Calculated properties

compound, space group, system, experimental value, theory, remark, average volume per atom [Å3/atom]
ZnCu4Sc, "F-43m, No. 216", -, -, GGA-PBEsol, -, 13.3
Ni2TiZrGe4, "P4mm, No. 99", -, -, r2SCAN meta-GGA, -, 15.3
SnMgSe2, "P-3m1, No. 164", -, -, HSE06 hybrid DFT, -, 24.3
Ga2Se2S, "Cm, No. 8", -1.5% isotropic strain within the (100) plane, -, HSE06+D3(BJ), -, 20.8
CsRb3S2, P-4m2, -, -, GGA-PBEsol, -, 39.0
GaAuPdHf, "F-43m, No. 216", -, -, vdW-DF2, -, 19.0
CuPdPtFe, "F222, No. 22", -, -, PET-OMat-S (machine-learned potential), -, 13.9
BiInY6CO, "F-43m, No. 216", -, -, DFT-LDA, -, 21.3
ZnTe, F-43m, -, volume = 28.08 Å³/atom (diffraction), PET-OMAD-S (machine-learned potential), -, 28.0
Ga6P5Sb, "P3m1, No. 156", -, -, MS-B86bl, -, 21.8
Pb4YSr, "I-4m2, No. 119", -, -, optB88-vdW, doubtful: it relaxed to a cell whose proportions differ from the given one's by over 8%, 35.2
SiBr4, I-42m, at 2 GPa, "SiBr4 (P21/c) at ambient pressure: volume = 33.91 Å³/atom (147 K, diffraction)", DFT-LDA, -, 26.5
RbKH2I4, I222, -, -, optB88-vdW, -, 35.7
MgCu5, P6/mmm, -, -, GGA-PBEsol, -, 13.4
Al5GaN5P, "R3, No. 146", -, -, DFT-LDA, -, 11.7
YInNa2I6, "R3, No. 146", -, -, HSE06 hybrid DFT, -, 42.2
LaCuO2, Pmma, -, LaCuO2 (R-3m): volume = 18.10 Å³/atom (diffraction), MACE-MPA-0 (machine-learned potential), -, 16.5
InTlSeCl6, "I-4, No. 82", uniaxial strain ε = -1.6% along [001], -, MACE-MPA-0 (machine-learned potential), -, 29.6
BaZrF6 (barium hexafluorozirconate), "Fm-3m, No. 225", -, "BaZrF6 (Cmme): volume = 15.02 Å³/atom (293 K, diffraction)", GGA-PBEsol, -, 24.3
V2MnIr2Ru, I4mm, -, -, PET-OMat-S (machine-learned potential), -, 14.0
ZnMg3Cd2O6, "P1, No. 1", -, -, GGA-PBEsol, -, 13.1
GaAlAuPt3Mg4, "P1, No. 1", -, -, r²SCAN+SOC, -, 17.6
AlRhPd2, "P4/mmm, No. 123", -, -, r2SCAN meta-GGA, -, 14.2
SnHgAg2S4, "I-42m, No. 121", uniaxial strain ε = +1% along [001], -, r2SCAN meta-GGA, -, 24.8